Calculated properties

crystal & space group & case & observed & functional & remark & result \\
\hline
ScNi & Pm-3m, cubic & - & - & GGA-PBEsol & without LO-TO splitting & highest-frequency Γ mode without LO–TO splitting 200 cm^-1 \\
VMoTa3C5 & R3m, rhombohedral & - & - & PET-OMAD-S (machine-learned potential) & - & compression modulus 306 GPa \\
BaSrTi2O6 & Amm2 & +3% uniaxial strain along [010], other dimensions held & Ba0.5Sr0.5TiO3 (alloy, Pm-3m): optical gap 3.2 eV (film, spin-coated at 8000 rpm on Si(100), annealed 850 C, reflectance Tauc plot) & rev-vdW-DF2 & - & calculated VBM–CBM gap 1.75 eV \\
CuMg2 & Fddd, orthorhombic & - & volume 18.22 Å³/atom (diffraction) & PET-OMat-S (machine-learned potential) & - & V/N 18.0 Å³ per atom \\
GaAl & P4/mmm, tetragonal & 4 GPa & - & GGA-PBEsol & doubtful & near-Fermi-level density of states (DOS, window half-width ≈ 0.2 eV) 0.373 states/eV per atom \\
Tl2MgAs2 & R-3m, rhombohedral & - & - & PBE+D3(BJ) & - & elastic tensor component C33 74.49 GPa; elastic tensor component C44 6.45 GPa \\
Mg2PbSe3 & P-3m1, trigonal & - & - & PET-OMat-S (machine-learned potential) & without LO-TO splitting & highest-frequency Γ mode without LO–TO splitting 293 cm^-1 \\
gray selenium (Se) & - & - & - & MACE-MPA-0+D3(BJ) (machine-learned potential) & doubtful: it relaxed to a cell whose proportions differ from the given one's by over 8% & lowest zone-centre optic mode frequency (negative when imaginary) 84.08 cm^-1 \\
rhombohedral BiAgSe2 & R-3m, rhombohedral & - & volume 24.77 Å³/atom (diffraction) & GGA-PBEsol & - & V/N 24.4 Å³ per atom \\
PbSnSr6O2 & Fm-3m, cubic & keeping the Ca6SnPbO2 lattice & - & SevenNet-0 (machine-learned potential) & - & Voigt–Reuss–Hill shear modulus 43.10 GPa; E_VRH 114.6 GPa; elastic tensor component C11 184.8 GPa; elastic tensor component C12 75.11 GPa; elastic tensor component C44 36.66 GPa; Hill-averaged Poisson ratio 0.329 \\
Pb3La4 & I-43d, cubic & - & formation enthalpy -489.1 kJ/mol (300 K, direct isoperibol calorimetry) & vdW-DF-cx & doubtful: it includes the strain energy of another functional's geometry & formation energy from the elements -0.62 eV atom⁻¹ \\
NbTe4 & P4/mcc, tetragonal & - & volume 28.88 Å³/atom (diffraction) & vdW-DF-cx & - & V/N 29.1 Å³ per atom \\
cubic perovskite NbSrO3 & Pm-3m, cubic & -2.25% biaxial strain parallel to (001) & - & GGA-PBE & - & near-Fermi-level density of states (DOS, window half-width ≈ 0.2 eV) 0.239 states/eV per atom; strain energy 16.29 meV/atom; mean in-plane stress (negative in compression) -9.211 GPa \\
HgCdI4 & P-4m2, tetragonal & - & - & PBE+D3(BJ) & - & V/N 40.3 Å³ per atom \\
PbCdSeTe & R3m & -0.8% uniaxial strain along [0001] & - & r²SCAN & - & strain averaged over the two transverse directions 0.262 % \\
B20 CoSi & - & -4.5% axial strain along [110] at fixed cross-section & - & GGA-PBEsol & - & calculated VBM–CBM gap 0.00 eV \\
GaAlN2 & P3m1 & - & - & GLLB-SC & - & hole conductivity effective mass (directional harmonic mean) 0.776 m₀ \\
ZrMoN2 & P-3m1 & - & - & PET-OMAD-S (machine-learned potential) & - & Voigt–Reuss–Hill shear modulus 184.9 GPa; E_VRH 455.1 GPa; elastic tensor component C11 456.3 GPa; elastic tensor component C12 133.9 GPa; elastic tensor component C13 192.5 GPa; elastic tensor component C33 638.9 GPa \\
Al5Rh4Ir & P4/m, tetragonal & - & - & r²SCAN & - & near-Fermi-level density of states (DOS, window half-width ≈ 0.2 eV) 0.242 states/eV per atom \\
3R-MoS2 & - & - & - & HSE06@PBE & - & calculated VBM–CBM gap 1.24 eV \\
RuTaN & P4/nmm, tetragonal & - & - & GGA-PBEsol & - & ρ 13.90 g cm⁻³; mean nearest-neighbor separation 2.116 angstrom; a-axis length 2.999 angstrom; lattice parameter c 7.868 angstrom; mean first-shell distance at the Ru site 2.098 angstrom \\
BiAlFe6N2 & Fm-3m, cubic & - & - & GGA-PBE & - & magnetic moment per atom 1.16 μ_B/atom \\
HfSi2CGe2 & Cm, monoclinic & - & - & GGA-PBE & - & formation energy from the elements 0.16 eV atom⁻¹ \\
Ga4Ta2ScYAs4 & C222, orthorhombic & under uniaxial strain of +1% in the [100] direction & - & GGA-PBEsol & - & a-axis length 8.921 angstrom; unit-cell parameter b 9.051 angstrom; lattice parameter c 5.143 angstrom; ρ 8.592 g cm⁻³; mean nearest-neighbor separation 2.685 angstrom; shortest Y–X distance (X in the first shell) 2.765 angstrom \\
ZnCu7 & P2/m, monoclinic & under uniaxial strain of -3% in the [100] direction & - & r²SCAN & - & near-Fermi-level density of states (DOS, window half-width ≈ 0.2 eV) 0.306 states/eV per atom \\
rhombohedral FeLaO3 & - & - & FeLaO3 (orthorhombic perovskite, Pnma): saturation moment per atom 0.0088 μB (single crystal, in a saturating field, weak ferromagnetic moment of canted antiferromagnet) & HSE & - & magnetic moment per atom 0.00 μ_B/atom \\
TiSi2O6 & C2, monoclinic & under uniaxial strain of -2% in the [010] direction & - & B3LYP & - & calculated minimum vertical band gap 6.432 eV \\
Al3InO6 & R3, rhombohedral & - & - & SevenNet-0 (machine-learned potential) & - & elastic tensor component C44 84.47 GPa; Hill-averaged Poisson ratio 0.287; longitudinal sound speed in the polycrystalline material 8.046 km s⁻¹; speed of sound (shear waves, polycrystal) 4.397 km s⁻¹; ΘD (elastic) 684.2 K \\
AlScGa2O6 & R-3, rhombohedral & - & - & GGA-PBEsol & - & effective mass of electrons 0.39 m₀ \\
Ru2W & P-3m1, trigonal & keeping the WMo2 lattice & - & RPBE & - & near-Fermi-level density of states (DOS, window half-width ≈ 0.2 eV) 1.008 states/eV per atom; avg. Fermi velocity vF 3.445 10⁵ m/s \\
NaI & Fm-3m & at 4 GPa & NaI (Fm-3m) at ambient pressure: volume 33.90 Å³/atom (diffraction) & MS2 & - & V/N 28.6 Å³ per atom \\
ZrTiN2 & Cmmm & - & - & GGA-PBEsol & - & near-Fermi-level density of states (DOS, window half-width ≈ 0.4 eV) 0.379 states/eV per atom \\